First-principles data

Fe-Co compound FeCo<sub>9</sub> [No. 38], at 3 GPa / GGA-PBE / volume per atom 10.8 Å^3/atom
ZrSiC2 [P63mc] / GGA-PBEsol / volume per atom 13.2 Å^3/atom
Sb<sub>5</sub>Ga<sub>2</sub>N<sub>7</sub> [No. 160] / GGA-PBEsol / volume per atom 17.5 Å^3/atom
magnesium oxide (MgO) [No. 225], +1% biaxial strain in the (001) plane / GGA-PBEsol / volume per atom 9.5 Å^3/atom [experiment: unstrained MgO (Fm-3m): volume 9.33 Å³/atom (298 K, diffraction)]
Cd<sub>6</sub>S<sub>3</sub>Se<sub>2</sub>Te [No. 157], -3% uniaxial strain along [1-100] / GGA-PBE / volume per atom 28.6 Å^3/atom
ReZn [Pm-3m] / rSCAN / volume per atom 13.7 Å^3/atom
zinc-blende BeS, -3% uniaxial strain along [001] / GGA-PBE / volume per atom 14.3 Å^3/atom
alpha-PbCsI<sub>3</sub> [No. 221], at 4 GPa / GGA-PBE / volume per atom 44.0 Å^3/atom [experiment: PbCsI3 (Pnma) at ambient pressure: volume 44.51 Å³/atom (295 K, diffraction)]